DFT results

Task: estimate the r²SCAN+rVV10 result for a freestanding sheet of SnMg2Br6 (biaxial strain ε∥ = +0.8%).
Answer: calculated band gap 3.26 eV

Task: estimate the PBE+D3(BJ) result for ordered In0.5Ga0.5Sb (P3m1, No. 156) (at 4.5 GPa).
Answer: calculated band gap 0.00 eV
In the lab, In0.5Ga0.5Sb (alloy, F-43m) at ambient pressure shows a band gap of 0.34 eV.

Q: What does WC give for PdSn4 (Ccce)?
A: The calculated band gap is 0.00 eV.

Q: What does LDA give for ZrCaO3 (P3m1, No. 156) (ε_biax = +2% in the (0001) plane, all other strains zero)?
A: The calculated band gap is 3.49 eV.

Task: estimate the GGA-PBEsol result for Zr3SiO8 (Cmmm, No. 65).
Answer: calculated band gap 2.46 eV

Task: estimate the HSE06@PBE result for Na2SrGeS4 (I-42m) (+3% uniaxial strain along [001]).
Answer: calculated band gap 3.59 eV
In experiments on unstrained Na2SrGeS4 (R3c), the band gap is 3.8 eV (powder, optical absorption edge).

Task: estimate the GGA-PBEsol result for ordered BaS0.5Te0.5 (R-3m, No. 166) (-0.75% (0001) biaxial strain).
Answer: calculated band gap 1.36 eV

Task: estimate the r²SCAN+rVV10 result for ordered TiS1.5Se0.5 (P3m1, No. 156) (at the lattice parameters of Mo2S3Se).
Answer: calculated band gap 0.00 eV

Task: estimate the GGA-PBEsol result for SrNaInHg (P4/nmm).
Answer: calculated band gap 0.00 eV

Task: estimate the GGA-PBE result for alpha-SnSe (Pnma) (remark: doubtful).
Answer: calculated band gap 0.63 eV
Measurements on it find a band gap of 0.9 eV (Pnma, indirect).

Q: What does RPBE give for Na2TaNbO6 (P4/mmm)?
A: The calculated band gap is 1.54 eV.

Q: What does GLLB-SC give for GaBi2ScO6 (R3, No. 146)?
A: The calculated band gap is 5.21 eV.

Task: estimate the GGA-PBE result for ordered GeS0.125Se0.875 (Pm, No. 6).
Answer: calculated band gap 0.72 eV

Task: estimate the r²SCAN+rVV10 result for In4Te2SeS (P3m1, No. 156) (uniaxial strain ∥ [11-20]: +0.5%).
Answer: calculated band gap 0.27 eV

Q: What does HSE06@PBE give for a freestanding sheet of CsF?
A: The calculated band gap is 6.14 eV.

Task: estimate the revPBE result for Ba2TiTaO6 (P4/mmm) (+1.6% uniaxial strain along [001]).
Answer: calculated band gap 0.00 eV

Task: estimate the GGA-PBE result for AuBr (I4_1/amd, No. 141) (at 4 GPa).
Answer: calculated band gap 1.34 eV

Task: estimate the SCAN result for L10 GaTi (P4/mmm, No. 123).
Answer: calculated band gap 0.00 eV

Q: What does GGA-PBEsol give for NbAlBa3O7 (I4mm, No. 107)?
A: The calculated band gap is 0.21 eV.

Q: What does HSE06@PBE give for a freestanding sheet of GeSb2SeTe3 (biaxial strain ε∥ = +2%)?
A: The calculated band gap is 0.98 eV.

Task: estimate the GGA-PBE result for ordered Hf0.4Zr0.6S2 (I4/mmm, No. 139).
Answer: calculated band gap 0.00 eV

Q: What does GGA-PBE give for SiGeN2O (P2_1, No. 4)?
A: The calculated band gap is 3.85 eV.

Task: estimate the GLLB-SC result for Ga5AlAs6 (Cm, No. 8).
Answer: calculated band gap 0.85 eV

Q: What does GW (G0W0@LDA) give for Al3P2As (P3m1, No. 156) ([1-100]–[11-20] shear strain: +4.5%)?
A: The calculated band gap is 1.49 eV.

Task: estimate the GGA-PBE result for L10 GaMn (FM ordering).
Answer: calculated band gap 0.00 eV

Task: estimate the vdW-DF-cx result for Li2O (Pn-3m, No. 224).
Answer: calculated band gap 2.58 eV
In the lab, Li2O (Fm-3m) shows a band gap of 8.0 eV (single crystal).

Task: estimate the BLYP result for RbYTiO4 (I4mm).
Answer: calculated band gap 2.25 eV

Q: What does PBE0 give for Li4TeO5 (P-1, No. 2)?
A: The calculated band gap is 5.31 eV.

Q: What does HSE06@PBE give for MgPbSe2 (P3m1, No. 156)?
A: The calculated band gap is 1.61 eV.

Q: What does vdW-DF-cx give for Bi4Ga4CdNi (C222, No. 21)?
A: The calculated band gap is 0.00 eV.

Task: estimate the GW (G0W0@LDA) result for ordered CdSe0.5S0.5 (P-4m2, No. 115).
Answer: calculated band gap 1.32 eV

Q: What does HSE give for zinc-blende GaP (F-43m)?
A: The calculated band gap is 2.30 eV.
Measurements on it find a band gap of 2.24 eV (p-type).